Computed values

When Mg2AgF5 in Cmcm is calculated with hybrid DFT (HSE06), the lattice constant a is 3.896 Å, the b is 10.31 Å, the c is 10.10 Å, the density is 4.114 g/cm^3 and the avg. NN distance r_NN is 2.040 Å.
We ran DFT (r2SCAN) on Mn2Ir in C2/m and found that its lattice constant a is 9.260 Å, its b is 2.613 Å, its c is 6.055 Å, its density is 14.16 g/cm^3, its avg. NN distance r_NN is 2.424 Å and its conventional-cell β is 104.7 deg.
We ran DFT (r2SCAN) on BeCu2PbSe4 in Ama2 and found that its lattice constant a is 7.945 Å, its b is 7.975 Å, its c is 11.38 Å, its density is 6.071 g/cm^3, its avg. NN distance r_NN is 2.363 Å and its shortest Se–neighbor distance in the first coordination shell is 2.267 Å.
When UIrSi in Pnma (biaxial ε_∥ = +1%, (001) plane) is calculated with DFT (PBEsol), the lattice constant a is 6.678 Å, the b is 4.267 Å, the c is 7.350 Å, the density is 14.54 g/cm^3, the avg. NN distance r_NN is 2.587 Å and the shortest U–neighbor distance in the first coordination shell is 2.796 Å.
We ran DFT (r2SCAN) on orthorhombic barium disilicide (pressurized to 4 GPa) and found that its lattice constant a is 8.693 Å, its b is 6.561 Å, its c is 11.26 Å, its density is 4.001 g/cm^3, its avg. NN distance r_NN is 2.685 Å and its shortest Ba–neighbor distance in the first coordination shell is 3.299 Å. As measured, BaSi2 (Pnma) has a = 8.92, b = 6.75, c = 11.57 Å (diffraction, on the paper's own axes). As measured, BaSi2 (orthorhombic BaSi2 type, Pnma) at ambient pressure has a density of 3.68 g/cm³.
We ran DFT (PBEsol) on Ti5VFe6 in Immm and found that its lattice constant a is 4.098 Å, its b is 5.799 Å, its c is 12.30 Å, its density is 7.105 g/cm^3 and its avg. NN distance r_NN is 2.488 Å.
When Ta5Nb4 in Fmmm (ε_[010] = -1.5%, uniaxial) is calculated with DFT (r2SCAN), the lattice constant a is 4.693 Å, the b is 9.767 Å, the c is 14.11 Å, the density is 13.11 g/cm^3, the avg. NN distance r_NN is 2.841 Å and the shortest Ta–neighbor distance in the first coordination shell is 2.841 Å.
When La2Ni4Sb2CN in C2/m (-0.75% uniaxial strain along [010]) is calculated with DFT (r2SCAN), the lattice constant a is 12.04 Å, the b is 3.931 Å, the c is 7.000 Å, the density is 7.841 g/cm^3, the avg. NN distance r_NN is 2.135 Å and the shortest N–neighbor distance in the first coordination shell is 1.913 Å.